Computed values

PET-OMat-S (machine-learned potential) gives ordered Sn₀.₂₅Ge₀.₇₅Se (Cmmm) (remark: without LO-TO splitting) a highest Γ-point phonon frequency of 164 cm⁻¹.
PBE+D3 gives trigonal Te (uniaxial [11-20] strain of -2%) an energy difference ΔE with respect to the unstrained lattice of 1.357 meV atom⁻¹ and a σ_uniaxial (tensile > 0) of -0.662 GPa.
vdW-DF-C09 gives hexagonal AlO₃Y (+4.5% biaxial strain parallel to (11-20)) a volume per atom of 12.4 A^3/atom. Experimentally, unstrained AlO3Y (P63/mmc) has a volume of 12.34 Å³/atom (diffraction).
r2SCAN gives Al₃AsPSb (P3m1) (+1.5% [0001]/[11-20] shear strain) a lowest Γ-point phonon frequency excluding acoustic modes (imaginary reported as negative) of 58.54 cm⁻¹.
HSE06@PBE gives a 2D form of HfPt₂SSe₅ (uniaxially strained by -2% along a shortest lattice vector) (remark: doubtful) an ionization energy of 5.86 eV.
PBEsol gives Ba₂LaNbO₆ (C2/m) (-2% biaxial strain parallel to (001)) an energy difference ΔE with respect to the unstrained lattice of 7.226 meV atom⁻¹ and a mean in-plane stress σ_∥ (positive = tensile) of -3.572 GPa.
SevenNet-0+D3(BJ) (machine-learned potential) gives ZrPtSe4 (P2/m) (+1.12% shear strain between [001] and [010]) an energy difference ΔE with respect to the unstrained lattice of 0.121 meV atom⁻¹ and a σ_shear of 0.158 GPa.
PBE0@PBE predicts that BrClCsISn (P4/mmm) (uniaxial [100] strain of +2.4%) has a theoretical E_gap of 1.44 eV.
r2SCAN gives NbWAl6 (P4/mmm) (at 16 GPa) a volume per atom of 14.0 A^3/atom.
PBEsol gives NiAgIn (P63/mmc) a DOS near E_F (about ±0.2 eV) of 0.537 states/eV per atom.
PBEsol predicts that GaSc2InN4 (I4/mmm) has a volume per atom of 11.2 A^3/atom.
PET-OMat-S (machine-learned potential) predicts that O₄TiV (P2₁/c) has a volume per atom of 10.5 A^3/atom.
MACE-MPA-0 (machine-learned potential) gives LaO₆Ru₂Sb (R3) a formation energy per atom of -1.66 eV atom⁻¹.
LDA gives LiPbAlBi2 (Pmmm) a maximum distance from Pb to its first-shell neighbors of 3.432 Å.
PBEsol gives W2CoPt (Pmm2) a DOS near E_F (about ±0.2 eV) of 0.568 states/eV per atom and an average Fermi velocity of 4.460 10⁵ m/s.
PBEsol predicts that a 2D form of ReSSe (at the lattice parameters of WSSe) has a DOS near E_F (about ±0.2 eV) of 1.098 states/eV per atom.
PET-OMat-S (machine-learned potential) gives HfN₆Zr₅ (P-6m2) a lowest Γ-point phonon frequency excluding acoustic modes (imaginary reported as negative) of 69.03 cm⁻¹.
MACE-MPA-0 (machine-learned potential) gives AlInGa2O6 (R3) a C44 of 73.69 GPa, a ν_H of 0.300, an aggregate compressional wave velocity V_P of 7.002 km/s, a polycrystalline shear wave velocity of 3.745 km/s and a θ_D from elastic constants of 571.6 K.
PET-OMAD-S (machine-learned potential) gives HNNi₂ (P-4m2) (remark: without LO-TO splitting) a highest Γ-point phonon frequency of 1440 cm⁻¹.
rVV10 predicts that ordered Sn₀.₅Ge₀.₅SSe (P3m1) has a volume per atom of 23.6 A^3/atom.
PBE predicts that CoIr₂RuSi₈ (P2/m) has a DOS near E_F (about ±0.4 eV) of 0.437 states/eV per atom.
MACE-MPA-0 (machine-learned potential) gives CrSSeZn (Cm) (remark: not the ground state; doubtful) a volume per atom of 22.6 A^3/atom.
GFN1-xTB (tight binding) gives AlGaInP₃ (P3m1) (+2% biaxial strain parallel to (0001)) a volume per atom of 23.9 A^3/atom.
PET-OMat-S (machine-learned potential) gives ordered ZnSe₀.₅Te₀.₅ (P3m1) (-0.75% biaxial strain parallel to (11-20)) an energy difference ΔE with respect to the unstrained lattice of 0.827 meV atom⁻¹ and a mean in-plane stress σ_∥ (positive = tensile) of -0.668 GPa.
PBE gives LaO₆RbSrTe (F-43m) (at 6 GPa) (remark: doubtful) a hole effective mass (harmonic mean over directions) of 1.918 mₑ.
rigid-ion Morse (force field) predicts that Mn₂O₆SnTi (R3) has a lowest Γ-point phonon frequency excluding acoustic modes (imaginary reported as negative) of 160.1 cm⁻¹.
r2SCAN gives ordered Ge₀.₃₇₅Si₀.₆₂₅ (Cmm2) an a-axis lattice constant of 7.802 Å, a lattice parameter b of 7.808 Å, a unit-cell parameter c of 5.518 Å, a D_calc of 3.540 g/cc and a mean distance to the closest neighbouring atom of 2.377 Å.
LAK gives Sr2HfZrO6 (P4/mmm) a formation energy per atom of -3.68 eV atom⁻¹.
CHGNet 0.3.0 (machine-learned potential) predicts that antifluorite Rb₂Se has a volume per atom of 44.4 A^3/atom. Measurements on Rb2Se (Fm-3m) find a volume of 42.97 Å³/atom (diffraction).
r2SCAN gives α-Li₂O (at 1.5 GPa) an a-axis lattice constant of 4.548 Å, a D_calc of 2.110 g/cc, a mean distance to the closest neighbouring atom of 1.969 Å, a smallest first-neighbour distance of lithium of 1.969 Å, a maximum distance from Li to its first-shell neighbors of 1.969 Å and a relative change in volume ΔV/V_0 of -1.596 %. Experimentally, Li2O (Fm-3m) at ambient pressure has a density of 2 g/cm³ (293 K). Experimentally, Li2O (antifluorite, Fm-3m) at ambient pressure has a = 4.619 Å.
PBE gives ordered In₀.₂₅Ga₀.₇₅As₀.₅Sb₀.₅ (Cmm2) (+2% biaxial strain parallel to (001)) (remark: without LO-TO splitting) a highest Γ-point phonon frequency of 215 cm⁻¹.
r2SCAN gives O3-CoNaO₂ (R-3m) a volume per atom of 9.3 A^3/atom.